Computed values

With HISS, we obtain for tetragonal YNi<sub>2</sub>Si<sub>2</sub> (space group I4/mmm) an average volume per atom of 14.6 Å^3/atom. As measured, YNi2Si2 (I4/mmm) has a volume of 14.97 Å³/atom (diffraction).
With PBEsol, we obtain for HgSnSe (space group Cmme) (at 3 GPa) an average volume per atom of 24.1 Å^3/atom.
Calculations on orthorhombic AcAg<sub>2</sub>BS<sub>4</sub> (space group I222) (-3.6% uniaxial strain parallel to [100]) with HSE06 yield an average volume per atom of 19.9 Å^3/atom.
With BEEF-vdW, we obtain for hexagonal W<sub>4</sub>AlC<sub>2</sub>As (space group P-6m2) an average volume per atom of 13.6 Å^3/atom.
Calculations on LiNbO3-type zinc metagermanate (space group R3c) with HSE06 yield an average volume per atom of 9.5 Å^3/atom.
Calculations on AuNiS2 (space group R-3m) with r²SCAN yield an average volume per atom of 17.3 Å^3/atom.
With LAK, we obtain for L12 Pt3Ag (space group Pm-3m) (+2% uniaxial strain along [110]) an average volume per atom of 16.7 Å^3/atom. Measurements on unstrained Pt3Ag (Pm-3m) find a volume of 14.83 Å³/atom (diffraction).
Calculations on tetragonal KLi<sub>2</sub>SbS<sub>4</sub> (space group I-42m) with PBEsol yield an average volume per atom of 23.3 Å^3/atom.